DFT results

With HSE06, we obtain for the Ru2GeSi(001) surface (P21) (4.8 Å thick) a calculated band gap of 0.0 eV. When bulk RuSi0.5Ge0.5 (alloy, P213) is measured, the band gap is 0.2 eV (electrical transport).
With BLYP, we obtain for the Au3Sn2Sb2(110) surface (C2/m) (8.1 Å thick) a calculated band gap of 0.0 eV.
With HSE06, we obtain for the (11-20) surface of KPrS2 (R-3m) (4.1 Å film) a calculated band gap of 3.9 eV.
With r²SCAN, we obtain for the Hf5CN4(001) surface (I4/mmm) (11.3 Å thick) a calculated band gap of 0.0 eV.
Calculations on Ag7AuSn (Imm2) with HSE06 yield a calculated band gap of 0.0 eV.
Calculations on the Sr2CN2F2(11-20) surface (P-3m1) (10.0 Å thick) with r2SCAN+D4 yield a calculated band gap of 3.3 eV.
Calculations on the (11-20) surface of Y2ScN3 (P-3m1) (6.7 Å film) with HSE06 yield a calculated band gap of 1.9 eV.
With SOGGA, we obtain for Ti4AgAu3Zn8 (I4/mmm) a calculated band gap of 0.0 eV.
Calculations on a sheet of 1T-NbTe2 (P-3m1) (1 layer) with HISS yield a calculated band gap of 0.0 eV. In experiments on bulk NbTe2 (C2/m), the band gap is 0 eV (a metal, no gap).
Calculations on the BaIr2PdGa4(11-20) surface (R-3m) (6.4 Å thick) with HSE06 yield a calculated band gap of 0.0 eV.
Calculations on the SrRhGa3(100) surface (I4mm) (10.8 Å thick) with PBEsol yield a calculated band gap of 0.0 eV.
With HSE06, we obtain for the (100) surface of SrMg6La5 (Immm) (8.3 Å film) a calculated band gap of 0.0 eV.
With PBEsol, we obtain for the Ti2Ni3Cu3(10-10) surface (R32) (7.8 Å thick) a calculated band gap of 0.0 eV.
With PBEsol, we obtain for Sr3LaAg2Zn2 (Cm) a calculated band gap of 0.0 eV.
With HSE06, we obtain for a (0001) film of Ca (about 13 Å thick, with Sr for the outermost Ca) a calculated band gap of 0.0 eV.
With PBEsol+DMFT, we obtain for hexagonal strontium nickelate (P63/mmc) a calculated band gap of 1.9 eV.
Calculations on K2CuNbSe4 (Fddd) with HISS yield a calculated band gap of 2.9 eV.
With HSE06, we obtain for CaAgAu3P2 (Amm2) a calculated band gap of 0.0 eV.
Calculations on FeCo4Ni2Pd (Pm) with PBEsol+DMFT yield a calculated band gap of 0.0 eV.
Calculations on AgLuTe2 (P-3m1) with PBEsol yield a calculated band gap of 0.4 eV.
Calculations on the Cd4ZnSe2Te3(11-20) surface (R3m) (8.8 Å thick) with HSE12 yield a calculated band gap of 2.5 eV.
Calculations on the TiRh2Al(100) surface (I4/mmm) (4.1 Å thick) with r2SCAN+rVV10 yield a calculated band gap of 0.0 eV.
Calculations on the (110) surface of Cd2HgSSe2 (Cmc21) (12.8 Å film) with HISS+SOC yield a calculated band gap of 2.1 eV.
Calculations on the HfTaNb2C4(11-20) surface (R3m) (7.9 Å thick) with r²SCAN yield a calculated band gap of 0.0 eV.